DFT results

[r2SCAN] VIr2Zn (P4/mmm), at 4 GPa: volume per atom = 13.5 Å³/atom
[r2SCAN] Ti2NbSi2 (P4/mbm), uniaxial [110] strain of -3%: volume per atom = 15.2 Å³/atom
[PBEsol] Ba2CaS3 (P-3m1): volume per atom = 28.5 Å³/atom
[r²SCAN+D3(BJ)-ATM] KCd2InTe3Se (Cm): volume per atom = 34.5 Å³/atom
[HISS] MnNi4 (I4/m) (remark: doubtful: it relaxed to a cell whose proportions differ from the given one's by over 8%): volume per atom = 12.2 Å³/atom
[HSE06] In2Ga3P4As (R3m): volume per atom = 23.0 Å³/atom
[PBEsol] WPt5Al4 (P4/mmm): volume per atom = 14.4 Å³/atom
[PBEsol] Ba3Zn2O5 (Immm): volume per atom = 16.4 Å³/atom
[r2SCAN] Ba2Cd3Ag (R-3m): volume per atom = 29.4 Å³/atom
[optB88-vdW] SnPbTe2 (P4/mmm): volume per atom = 35.4 Å³/atom
[PET-OMat-S (machine-learned potential)] Au2In2BiSb (P-4m2), +2% equibiaxial strain in (001): volume per atom = 26.9 Å³/atom
[HSE06] antiperovskite Ca3AuN, uniaxial [001] strain of +1.2%: volume per atom = 22.7 Å³/atom [experiment: unstrained Ca3AuN (Pm-3m): volume 22.42 Å³/atom (diffraction)]